Simulation summary

Cd2HgZnTe4 (I-4), Bi substituting for Hg, 1 in 4
functional: PET-MAD-S 1.6 (machine-learned potential)
substitution energy: 0.9 eV

gallium monophosphide (110), film thickness 9.7 Å
functional: PBE0@PBE
computed band gap: 2.3 eV
observed: bulk GaP (F-43m): band gap 2.26 eV (300 K)

SnSiO4 (Cmmm), (010) surface, 6.5 Å film
functional: PBEsol+D3
electron affinity: 6.0 eV

trigonal ZrTiS4 (P-3m1, trigonal), neutral V_Ti defect, 24-site supercell
functional: HSE06 hybrid DFT
remark: doubtful: the moment doesn't fit the electron count, so bands are partly filled on this k-mesh
net spin moment of the cell: 1 μB
largest spin moment on one atom: 0.138 μB

monoclinic W5S6Se4 (Cm, monoclinic), neutral Se_S defect (site 4 of 6), 30-site supercell
functional: DFT-LDA
computed widest gap near the Fermi level: 0.841 eV
computed gap between filled and empty levels: 0.841 eV

monoclinic Ga2Al3As5 (11-20) (Cm, monoclinic), film thickness 6.0 Å
functional: PET-MAD-S 1.6 (machine-learned potential)
surface energy: 0.8 J/m²

zinc monoxide, (100) slab, around 11 angstroms thick, outermost zinc swapped out for copper
functional: DFT-LDA
remark: doubtful: a missing or small moment may come from starting with too little spin, or none
computed band gap: 0.0 eV

cubic carbon (Fd-3m, cubic), Si_C defect, 1-in-32 replacement
functional: r2SCAN meta-GGA
lattice constant a: 3.617 Å
mean distance from the doped site to its 4 nearest neighbours: 1.745 Å
change in volume per atom: 5.167 %

cubic perovskite calcium metastannate, Sr_Ca defect, 1-in-8 replacement
functional: LAK
computed widest gap near the Fermi level: 2.605 eV
computed gap between filled and empty levels: 2.605 eV
observed: undoped CaSnO3 (orthorhombic perovskite, Pnma): band gap 4.4 eV

monoclinic Mg2Be4P3N (010) (Cm, monoclinic), film thickness 7.0 Å
functional: HSE06@PBE
computed smallest direct gap: 2.279 eV

orthorhombic Y2ScAl2In3N8 (Cmm2, orthorhombic)
functional: PET-OMAD-S (machine-learned potential)
remark: doubtful: the cell and its end members may not have kept one structure
energy of mixing from Y2Sc3In3N8 and Y2Al3In3N8 in the Cmm2 structure: 113.2 meV/atom

monoclinic iridium ditelluride (C2/m, monoclinic), ε_biaxial = +0.75%, strain plane (11-20)
functional: PW91
density of states within about 0.4 eV of the Fermi level: 0.537 states/eV per atom

CuPt-type InAlP2 (11-20), film thickness 8.1 Å
functional: DFT (PBE)
ionization energy: 5.5 eV

Sr2ZrPbO6 (Fm-3m)
functional: TASK
remark: doubtful
hole mass (harmonic mean over directions): 0.663 m_e

hexagonal SrAlSn (P6_3/mmc, hexagonal)
functional: r2SCAN meta-GGA
formation energy: -0.5 eV per atom

InGaSe3 (R3m), sheet, 3 layers
functional: PBE+D3(BJ)
cleavage energy: 0.4 J/m²

Pt2Ga3, (0001) slab, around 10 angstroms thick, outermost gallium swapped out for germanium
functional: RPBE
work function: 4.3 eV

hexagonal HfMoN2 (P-6m2, hexagonal)
functional: DFT (PBEsol)
remark: without LO-TO splitting
highest zone-center phonon: 551 cm⁻¹

monoclinic Li4AlGa3O8 (C2, monoclinic)
functional: DFT (PBEsol)
remark: doubtful
hole mass (harmonic mean over directions): 2.198 m_e

trigonal Mo4S7Se (P3m1, trigonal), As_S defect (site 3 of 7), 14.3% As doping
functional: PBE+D3(BJ)
remark: doubtful
net spin moment of the cell: 0.149 μB
largest spin moment on one atom: 0.077 μB

rhombohedral bismuth sulphide (R-3m, rhombohedral), 2D sheet, N = 2 layers
functional: rev-vdW-DF2
computed band gap: 0.7 eV
observed: bulk Bi2S3 (orthorhombic, Pnma): band gap 1.3 eV

MoSTe, neutral V_Te defect in a sheet, 36-site supercell
functional: DFT (PBEsol)
remark: doubtful
electron affinity: 3.9 eV

In2GaAs3 (P3m1), (11-20) surface, 6.4 Å film
functional: r2SCAN meta-GGA
electron affinity: 4.5 eV

trigonal CaZn2Sb2 (P-3m1, trigonal)
functional: DFT-LDA
lattice constant a: 4.369 Å
lattice constant c: 7.242 Å
density: 5.746 g/cm³
mean distance to the nearest neighbour: 2.744 Å
shortest distance between two atoms: 2.647 Å
observed: a = 4.441 Å